O8SnTiZr2 (P2) by DFT (r2SCAN) -> cell volume per atom 11.8 Å3/atom
FeB-type LaSi (Pnma), (110) surface by DFT (r2SCAN) -> surface energy 0.93 J m-2
alpha-Ta5Si3 (I4/mcm) by DFT-PBEsol -> magnetic moment per atom 0.00 μB/atom
O48Ru15Sr16 (P-1), (001) slab by DFT (r2SCAN) (remark: on the SrO side of (001), next to O and Sr) -> E_ads(dissociated H2, adjacent fragments, r2SCAN) -0.05 eV
SSn3Zr5 (P6_3/mcm), (11-22) slab by DFT (r2SCAN) -> electron work function 3.90 eV
BeCd4S5 (I-4) by hybrid DFT (HSE06) -> theoretical direct band gap 2.64 eV
inverse perovskite InNTi3, (310) slab by r2SCAN+rVV10 -> surface energy 2.20 J m-2
V3Zn (Pm-3n) by DFT (r2SCAN) -> largest atom-resolved magnetic moment 1.17 μB, saturation magnetisation μ_0M_s 0.00 T, abs((N_↑ − N_↓)/(N_↑ + N_↓)) at E_F 0.00 %, energy gain of the FM state over the most stable alternative spin configuration -17 meV per magnetic atom
BaCu10P4 (C2/m) by DFT (r2SCAN) -> E_form -0.28 eV atom⁻¹
HfSi2O6 (C2/c), interstitial N by DFT (r2SCAN) (remark: with one O atom pushed out of its site) -> effective volume of one added nitrogen atom 9.1 Å³
SrPdGa3 (Cmcm) by DFT-PBEsol -> mean specific surface energy of the Wulff polyhedron 1.02 J m-2, area fraction of the dominant facet family in the Wulff shape 26 %, flatness of the Wulff polyhedron 1.013, elongation of the Wulff shape 1.01, sphericity of the Wulff shape 0.96, energy of formation of a 5 nm nanocrystal -0.479 eV atom⁻¹
Cu6NbO8 (I422) by DFT (r2SCAN) -> magnetic moment per atom 0.00 μB/atom
hexagonal GaTe (P63/mmc) by hybrid DFT (HSE06) -> theoretical VBM–CBM gap 0.89 eV [measured: GaTe (P63/mmc): smallest direct gap 1.45 eV (film, optical transmission)]
Cu3Ga8Lu3 (Immm) by DFT (r2SCAN) -> cell volume per atom 16.7 Å3/atom
Dy3KS4 (P6_3/mmc) by DFT (r2SCAN) -> K_0 67 GPa
Ag2CdSSe3Si (Cm), zinc interstitial (Zn_{i}) by r2SCAN+rVV10, against HSE06's band edges -> donor ionization energy 0.38 eV, deepest defect energy level (above the VBM or below the CBM, whichever is closer) 0.38 eV